Computed values

When La2BeSb2S (P-6m2, #187) is calculated with r2SCAN+rVV10, the electron effective mass is 0.54 electron masses. When Sn2Ni3Sb2 (C2/m, #12) is calculated with PBEsol, the density of states within about 0.2 eV of the Fermi level is 0.408 states/eV per atom. When Al2Y3 (P42/mnm, #136) (uniaxial [001] strain of -1.2%) is calculated with SevenNet-l3i5 (machine-learned potential), the energy relative to the unstrained cell is 0.342 meV/atom and the uniaxial stress, positive in tension is -0.342 GPa. When Hf5S6Se4 (P-3m1, #164) (10% unlike-species pairs, P-3m1 ordering) is calculated with HSE06@PBE, the calculated smallest direct gap is 1.833 eV. When SnGeO4 (P21/c, #14) (-0.8% (001) biaxial strain) is calculated with PBE+D3(BJ), the calculated smallest direct gap is 1.158 eV. When ScAgCs2Cl6 (Fm-3m, #225) is calculated with MACE-MPA-0 (machine-learned potential) (remark: without LO-TO splitting), the highest zone-center phonon is 281 cm⁻¹. We ran MACE-MPA-0 (machine-learned potential) on Pd3PbTe4 (Pmmm, #47) (remark: doubtful: it relaxed to a cell whose proportions differ from the given one's by over 8%) and found that its bulk modulus is 47 GPa. When VMo2HfO8 (P-4m2, #115) is calculated with r2SCAN, the volume is 11.9 Å³ per atom. We ran PBE on WNb (Cmmm, #65) (at a pressure of 12 GPa) and found that its density of states within about 0.2 eV of the Fermi level is 0.603 states/eV per atom. When GaPdLi2 (F-43m, #216) is calculated with vdW-DF2, the lowest optical phonon at the zone centre (negative if imaginary) is 109.7 cm⁻¹. We ran PBEsol on Ga4Al2PAs5 (Cm) and found that its electron effective mass is 0.08 electron masses. We ran PBEsol on La2ScAlO6 (P-6m2) (remark: doubtful: it includes the strain energy of another functional's geometry) and found that its formation energy is -3.30 eV per atom. When NiCoSi4 (R-3m, #166) (-1.6% (11-20) biaxial strain) is calculated with PBE, the volume is 12.7 Å³ per atom. We ran LDA on SnNiCu2 (Pm, #6) ([001]–[010] shear strain: +4.5%) and found that its mean distance to the nearest neighbour is 2.534 Å, its shortest distance from Ni to its first shell of neighbours is 2.524 Å and its longest distance from Ni to its first shell of neighbours is 2.801 Å. We ran GFN1-xTB (tight binding) on brookite TiO2 (Pbca) (+1.6% biaxial strain in the (010) plane, other dimensions held) and found that its energy relative to the unstrained cell is 4.670 meV/atom and its mean in-plane stress, positive in tension is 4.685 GPa. When a sheet of SnBiInSe4 is calculated with LDA (remark: doubtful), the electron affinity is 5.25 eV. When In3AlN4 (Pm) is calculated with LAK, the hole mass (harmonic mean over directions) is 0.331 m_e. When HfC (Fm-3m, #225) (in the NbC lattice) is calculated with PBEsol, the density of states within about 0.2 eV of the Fermi level is 0.137 states/eV per atom, the shear modulus (Hill average) is 238.6 GPa, the Young's modulus (Hill average) is 589.6 GPa, the elastic constant C11 is 808.0 GPa, the elastic constant C12 is 153.7 GPa and the elastic constant C44 is 192.7 GPa. Experiment gives unstrained HfC (B1 NaCl, Fm-3m) a C12 of 114 GPa (298 K). Experiment gives unstrained HfC (Fm-3m) a C11 of 500 GPa and a C44 of 180 GPa. Experiment gives unstrained HfC (NaCl type, Fm-3m) a shear modulus of 182 GPa (298 K, sample density 11.94 g/cm3, not fully dense). Experiment gives unstrained HfC (rock salt, Fm-3m) a Young's modulus of 424 GPa. When WP2 (Cmc21) (+2.4% shear strain between [010] and [001]) is calculated with PBE, the calculated band gap is 0.00 eV. Experiment gives unstrained WP2 (Cmc21) a band gap of 0 eV (a metal, no gap). When LaAuCdCu (F-43m) (at 8 GPa) is calculated with PBEsol, the lattice constant a is 6.778 Å, the density is 10.92 g/cm³, the mean distance to the nearest neighbour is 2.935 Å, the shortest distance from Cd to its first shell of neighbours is 2.935 Å, the longest distance from Cd to its first shell of neighbours is 2.935 Å and the change in volume is -7.565 %. We ran PBE on VTa3Ti4C8 (C2/m, #12) and found that its formation energy is -0.78 eV per atom. When a sheet of Ge2SeTe is calculated with LDA, the hole mass (harmonic mean over directions) is 0.068 m_e. When Al2GeSiO7 (Cm, #8) (+0.5% (001) biaxial strain) is calculated with rigid-ion Morse (force field), the energy relative to the unstrained cell is 0.554 meV/atom and the mean in-plane stress, positive in tension is 1.718 GPa. We ran PBE on Ti3Ru2Al3 (Pmm2) (-0.8% uniaxial strain along [100]) and found that its volume is 15.0 Å³ per atom. When V3ZrN4 (Pm-3m, #221) (in the Hf3ZrN4 lattice) is calculated with PBEsol, the elastic constant C44 is 89.25 GPa, the largest spin moment on one atom is 1.255 μB, the Poisson's ratio (Hill average) is 0.156, the longitudinal speed of sound in a polycrystal is 5.778 km/s, the transverse speed of sound in a polycrystal is 3.688 km/s and the elastic Debye temperature is 534.6 K. When CuAu-ordered Ga2PAs (P-4m2, #115) (in the Al2PAs lattice) is calculated with PBEsol, the elastic constant C33 is 116.0 GPa, the elastic constant C44 is 59.46 GPa, the Poisson's ratio (Hill average) is 0.230, the longitudinal speed of sound in a polycrystal is 5.358 km/s, the transverse speed of sound in a polycrystal is 3.174 km/s and the elastic Debye temperature is 375.5 K. When TiTa (Cmmm) (-1% biaxial strain in the (010) plane) is calculated with PBE, the longest distance from Ti to its first shell of neighbours is 2.855 Å and the strain normal to the (010) plane is 1.113 %. When AlGa2P3 (I-4m2, #119) (-1.6% (001) biaxial strain) is calculated with GW (G0W0 from PBEsol), the calculated smallest direct gap is 2.552 eV. When GeSb2Se4 (I-4m2) is calculated with PBE, the volume is 26.6 Å³ per atom. When LaPt (Cmcm) is calculated with SCAN, the calculated band gap is 0.00 eV. Experiment gives LaPt (Cmcm) a band gap of 0 eV (a metal, no gap). We ran r2SCAN+D3(BJ) on Zr2HfS6 (P-3m1, #164) ([1-100]–[11-20] shear strain: +0.75%) and found that its calculated band gap is 1.17 eV. When FeB (Pnma, #62) (-1.5% (001) biaxial strain) is calculated with PBEsol, the longest distance from B to its first shell of neighbours is 1.781 Å and the strain normal to the (001) plane is 1.301 %.